DFT results

Compound  Symmetry  Case  Method  Remark  Result  measured
Hg4Zn2STe5  P3m1  -  r²SCAN+rVV10+SOC  -  formation energy -0.30 eV per atom  -
RbKLiP  P63mc  -  hybrid DFT (HSE06)  -  average volume per atom 31.3 A^3/atom  -
Zn4Hg2S5Se  R3m  (0001) biaxial strain, ε = +1%  DFT (r2SCAN)  without LO-TO splitting  highest Γ-point phonon frequency 332 cm⁻¹  -
TlK2RbBr4  P2/m  (001) biaxial strain, ε = +2.4%  MACE-MPA-0 (machine-learned potential)  -  average volume per atom 39.8 A^3/atom  -
Gd2Co2Si5Ge  Amm2  -  DFT (PBEsol)  -  average volume per atom 15.6 A^3/atom  -
PdNa2C2  P-3m1  -  HSE12s  -  theoretical E_gap 1.50 eV  smallest direct gap 2.09 eV (powder, diffuse reflectance)
HfNb2TaC4  P2/m  -  r²SCAN+SOC  -  average volume per atom 11.5 A^3/atom  -
PtMgAs  F-43m  -  hybrid DFT (HSE06)  -  lowest zone-centre optic mode frequency (negative when imaginary) 121.6 cm⁻¹  -
rhombohedral TiBaO3  -  -  hybrid DFT (HSE06)  -  theoretical Eg^dir 4.032 eV  TiBaO3 (tetragonal, P4mm): smallest direct gap 3.05 eV (single crystal, 298 K, from k^2 extrapolation, optical absorption edge)
C  Fd-3m  -  r²SCAN+rVV10  -  average volume per atom 5.6 A^3/atom  volume 5.67 Å³/atom (diffraction)
Al2ZnCo3  P4/mmm  -  DFT (r2SCAN)  without LO-TO splitting  highest Γ-point phonon frequency 412 cm⁻¹  -
BeMn3O6  R3  -  hybrid DFT (HSE06)  -  magnetization M 0.10 μB/atom  -